Computed values

crystal  symmetry  case  method  remark  result  experimental value
Ag6CaF8  R-3  p-type carriers  HSE06 + spin-orbit coupling  The holes are so heavy that they may hop rather than move in bands, which the calculation assumes  peak τ-scaled power factor σS²/τ at 300 K 4.6 ×10¹⁰ W/(m K² s); peak τ-scaled power factor σS²/τ at 600 K 4.1 ×10¹⁰ W/(m K² s); peak τ-scaled power factor σS²/τ at 900 K 3.6 ×10¹⁰ W/(m K² s)  -
HfY2O5  Cmcm  temp. 600 K  r²SCAN  -  κ_ph 4.9 W m⁻¹ K⁻¹; lattice thermal conductivity without isotope scattering 4.9 W m⁻¹ K⁻¹; phonon thermal conductivity for a grain size of 100 nm 3.6 W m⁻¹ K⁻¹; lattice thermal diffusivity 2.0 mm²/s; heat capacity at constant volume (C_v) 2.50 MJ/(m³ K); anharmonic linewidth/frequency (heat-capacity-weighted, %) 3.9  -
NiBaO2  Cmcm  -  r²SCAN+U  -  α_V/3 at 300 K 15.1 10⁻⁶/K; mean Gruneisen coefficient γ(300 K) 1.72; thermal pressure coefficient at 300 K 3.7 MPa/K; zero-point volume expansion 0.64 % of volume; volume V at T = 300 K 15.96 Å3/atom; ρ(300 K) 5.93 g cm⁻³  volume 15.58 Å³/atom (diffraction)
AgTi2  I4/mmm  -  r²SCAN  without LO-TO splitting  ω_max(Γ) 294 cm⁻¹  -
NbRhBa2O6  P63/mmc  temp. 300 K  r²SCAN  -  lattice thermal conductivity along the a axis within a single 100 nm grain 3.3 W m⁻¹ K⁻¹; phonon thermal conductivity in the b direction inside one 100 nm grain 3.3 W m⁻¹ K⁻¹; lattice thermal conductivity along the c axis within a single 100 nm grain 3.1 W m⁻¹ K⁻¹  -
ZnSe  R3m  -  r²SCAN  signs depend on the cell's orientation  electronic contribution to the Pockels coefficient r33 -2.47 pm/V; electronic contribution to the Pockels coefficient r13 1.06 pm/V; electronic contribution to the Pockels coefficient r51 1.05 pm/V; electronic contribution to the Pockels coefficient r22 -0.37 pm/V  -
La2B8O15  P2/c  temp. 600 K  r²SCAN  -  100 × F_cubic/F_harmonic at classical thermal displacements 15; percentage of the inverse lifetime of heat-carrying phonons due to four-phonon collisions 9; coherences' conductivity κ_C as a percentage of total lattice thermal conductivity 35  -
La4K5Si4O16F  I-4  temp. 600 K  r²SCAN  -  median mean free path of heat-carrying phonons 8.8 nm; median group velocity of heat-carrying phonons 2.8 km s⁻¹; median relaxation time of heat-carrying phonons 2.9 ps  -
KAs4O6Br  P6/mmm  -  r²SCAN+rVV10  -  phonon free energy at 50 K 58 meV/atom; phonon free energy at 100 K 54 meV/atom; phonon free energy at 200 K 38 meV/atom; phonon free energy at 298 K 15 meV/atom; phonon free energy at 600 K -96 meV/atom; phonon free energy at 1000 K -297 meV/atom  -
Sb3AsS6  Pmc21  -  r²SCAN  -  index of refraction for a-polarized light 3.850; index of refraction for b-polarized light 3.439; n (E ∥ c) 2.797  -
sodium metaborate  R-3c  -  HSE06  -  ε_∞ 2.33; real part of the refractive index 1.53; Δn 0.110; optical reflectivity at photon energies below E_g 0.043; electronic part of the polarisability (α_el) 3.15 Å³ per formula unit  refractive index 1.57 (at 589 nm, middle principal value)
KYGeS4  P21  at 600 K  r²SCAN+rVV10  -  median mean free path of heat-carrying phonons 7.4 nm; median group velocity of heat-carrying phonons 2.3 km s⁻¹; median relaxation time of heat-carrying phonons 2.8 ps  -
VAg3SeS3  R3m  conduction electrons  r²SCAN + spin-orbit coupling  The undoped crystal's own electrons and holes change the coefficient by 10 μV/K or more up to 10¹⁸ per cm³ at 600 K and up to 10²⁰ at 900 K, and the second set's often at heavier doping and lower temperature too. Those values, of which some even have their sign reversed, hang on the gap, and on giving electrons and holes the same relaxation time. r2SCAN usually makes a gap too narrow. HSE06 gives these bands a gap of 1.67 eV; The electrons are so heavy that they may hop rather than move in bands, which the calculation assumes  absolute Seebeck coefficient S(T = 600 K) at doping level N = 1e+18 cm⁻³ -449 μV K⁻¹; absolute Seebeck coefficient S(T = 600 K) at doping level N = 1e+19 cm⁻³ -656 μV K⁻¹; absolute Seebeck coefficient S(T = 600 K) at doping level N = 1e+20 cm⁻³ -464 μV K⁻¹; absolute Seebeck coefficient S(T = 600 K) at doping level N = 1e+21 cm⁻³ -262 μV K⁻¹  -
Cr8ZnCu3Se16  R3m  temp. 300 K  r²SCAN  -  100 × F_cubic/F_harmonic at classical thermal displacements 19; percentage of the inverse lifetime of heat-carrying phonons due to four-phonon collisions 6; coherences' conductivity κ_C as a percentage of total lattice thermal conductivity 3  -
beryllium selenide  P42/mnm  conduction electrons  HSE06 + spin-orbit coupling  -  absolute Seebeck coefficient S(T = 900 K) at doping level N = 1e+18 cm⁻³ -595 μV K⁻¹; absolute Seebeck coefficient S(T = 900 K) at doping level N = 1e+19 cm⁻³ -397 μV K⁻¹; absolute Seebeck coefficient S(T = 900 K) at doping level N = 1e+20 cm⁻³ -209 μV K⁻¹; absolute Seebeck coefficient S(T = 900 K) at doping level N = 1e+21 cm⁻³ -92 μV K⁻¹  -
Tb7CoI12  R-3  -  r²SCAN+rVV10  -  square root of the c-axis mean-square displacement (MSD) of Tb at 298 K 0.109 Å; rms displacement of Tb perpendicular to c at 298 K 0.109 Å; square root of the c-axis mean-square displacement (MSD) of Co at 298 K 0.094 Å; rms displacement of Co perpendicular to c at 298 K 0.091 Å; square root of the c-axis mean-square displacement (MSD) of I at 298 K 0.140 Å; rms displacement of I perpendicular to c at 298 K 0.134 Å  -